Simulation summary

Q: What does HSE06 hybrid DFT give for CoLa3Sb (space group Pm-3m)?
A: The bulk modulus is 52 GPa.

Task: estimate the DFT (PBEsol) result for β-ZrSi (space group Cmcm).
Answer: cell volume per atom 17.3 Å³/atom
In experiments on it, the volume is 17.49 Å³/atom (diffraction).

Task: estimate the HISS result for Mg2GeO4 (space group Fd-3m) (-1.5% uniaxial strain along [001]).
Answer: lowest zone-center optical phonon frequency (negative if imaginary) 213.2 1/cm

Task: estimate the DFT (PBEsol) result for ordered In0.75Ga0.25P0.5Sb0.5 (space group C2) (+3% biaxial strain parallel to (100)).
Answer: ΔE vs. the undeformed cell 11.20 meV/atom and average of the two in-plane principal stresses (tension taken as positive) 2.063 GPa

Q: What does SevenNet-l3i5+D3(BJ) (machine-learned potential) give for TiP2O6F2 (space group P-3m1) (+1.5% biaxial strain parallel to (0001)) (remark: without LO-TO splitting)?
A: The maximum zone-center phonon frequency (no LO-TO splitting) is 1102 1/cm.

Task: estimate the PBEsol+DMFT result for 3R-MoS2 (space group R3m).
Answer: maximum long-time d-shell magnetic moment in the paramagnetic phase 0.032 μB and largest equal-time local magnetic moment of any d shell 1.726 μB

Q: What does DFT (PBEsol) give for AgAsSe (space group P-3m1) (in the CuAsSe lattice)?
A: The DOS within ~0.2 eV of EF is 0.343 states/eV per atom, the direction-averaged Drude plasma frequency is 3.549 eV, the bare in-plane plasma frequency ωp,ab is 3.982 eV, the ωp ∥ c is 2.465 eV, the directionally averaged resistivity–mean free path product is 22.53 10⁻¹⁶ Ω m² and the ρ0λ within the basal plane is 18.18 10⁻¹⁶ Ω m².

Task: estimate the PET-OMat-S (machine-learned potential) result for orthorhombic WB (-2.4% uniaxial strain parallel to [010]).
Answer: lowest zone-center optical phonon frequency (negative if imaginary) 154.2 1/cm

Task: estimate the SevenNet-0 (machine-learned potential) result for In4Pt5Pd3 (space group P-1).
Answer: formation energy -0.46 eV/atom

Task: estimate the DFT (PBEsol) result for ordered Mg0.5Hg0.5Te (space group Pmn2_1) (remark: doubtful).
Answer: ε∞ (isotropic average) 9.332 and polarization-averaged long-wavelength refractive index 3.055

Q: What does DFT-LDA give for BaMg8As6 (space group R-3)?
A: The hole effective mass (harmonic mean over directions) is 0.220 m₀.

Task: estimate the rVV10 result for Sn2CdO2Cl2 (space group C2/m).
Answer: electron effective mass 0.49 m₀

Q: What does MACE-MPA-0 (machine-learned potential) give for NiCu2Y6Mg3 (space group Cmmm)?
A: The bulk modulus is 51 GPa.

Q: What does r²SCAN+D3(BJ) give for rhombohedral Sb2Te3 (space group R-3m) (-0.8% uniaxial strain along [1-100])?
A: The cell parameter a is 4.257 Å, the unit-cell edge length c is 31.05 Å, the theoretical density is 6.372 g/cm3, the mean nearest-neighbour distance is 3.023 Å, the minimum distance from Te to its nearest neighbors is 2.989 Å and the maximum distance from Te to its first-shell neighbors is 3.161 Å.
When unstrained Sb2Te3 (tetradymite structure, R-3m) is measured, the density is 6.51 g/cm³ (from X-ray cell). When unstrained Sb2Te3 (trigonal, quintuple-layer structure, R-3m) is measured, a = 4.264, c = 30.458 Å.

Q: What does optB86b-vdW give for ordered In0.75Ga0.25TeI (space group P1) (remark: doubtful: it includes the strain energy of another functional's geometry)?
A: The formation energy is -0.53 eV/atom.

Task: estimate the r2SCAN meta-GGA result for ordered Mg0.5Cd0.25Zn0.25Se (space group P-4m2) (-2% biaxial strain parallel to (110)).
Answer: ε(0) 8.1

Q: What does PET-OMat-S (machine-learned potential) give for SrLaPt2As2 (space group P-3m1) (remark: without LO-TO splitting)?
A: The maximum zone-center phonon frequency (no LO-TO splitting) is 192 1/cm.

Task: estimate the DFT (PBEsol) result for AlMo2W (space group P4_2/mmc) (remark: without LO-TO splitting).
Answer: maximum zone-center phonon frequency (no LO-TO splitting) 357 1/cm

Task: estimate the HSE12s result for Sn4GaZnCo6 (space group P6/mmm) (in the Co6ZnGaGe4 lattice).
Answer: net magnetization 0.87 μ_B/atom

Q: What does DFT-LDA give for Sc2PBi (space group P63/mmc) (+1.5% biaxial strain in the (11-20) plane) (remark: doubtful: it relaxed to a cell whose proportions differ from the given one's by over 8%)?
A: The DOS within ~0.2 eV of EF is 0.664 states/eV per atom, the ΔE vs. the undeformed cell is 2.454 meV/atom and the average of the two in-plane principal stresses (tension taken as positive) is 1.377 GPa.

Task: estimate the r2SCAN meta-GGA result for Ge5C (space group I-4m2) (remark: without LO-TO splitting).
Answer: maximum zone-center phonon frequency (no LO-TO splitting) 527 1/cm

Task: estimate the DFT (PBEsol) result for Al5P3BiSb (space group R3m).
Answer: lowest zone-center optical phonon frequency (negative if imaginary) 30.58 1/cm

Task: estimate the DFT (PBEsol) result for ordered Ga0.75Al0.25As0.5Sb0.5 (space group P3m1) (remark: without LO-TO splitting).
Answer: maximum zone-center phonon frequency (no LO-TO splitting) 345 1/cm

Q: What does HSE06 hybrid DFT give for Ni4PtZr (space group F-43m)?
A: The calculated band-gap energy is 0.00 eV.